Simulation summary

monoclinic Hf3Zr2SnO2 (space group C2, monoclinic) / MACE-MPA-0 (machine-learned potential) / volume 18 Å³ per atom
CdI2-type tin diselenide / rVV10 / volume 27 Å³ per atom [experiment: volume = 25.73 Å³/atom (diffraction)]
L12 FeNi3 (space group Pm-3m) / DFT (PBEsol) / volume 11 Å³ per atom [experiment: volume = 11.14 Å³/atom (diffraction)]
monoclinic SnBiSbTe4 (space group C2/m, monoclinic) / r2SCAN+rVV10 / volume 33 Å³ per atom